Task: estimate the r2SCAN result for orthorhombic Ga2PAs (Pmn2_1) (ε_biax = +1% in the (001) plane) (remark: without LO-TO splitting).
Answer: highest Γ-point phonon frequency 365 cm-1

In experiments on unstrained SiO2 (P3221), the highest zone-centre phonon is 1157 cm⁻¹ (1.5 K, infrared reflectivity fit).
Q: What does PBEsol give for α-quartz silica (P3_121) (-1% uniaxial strain parallel to [0001]) (remark: without LO-TO splitting)?
A: The highest Γ-point phonon frequency is 1138 cm-1.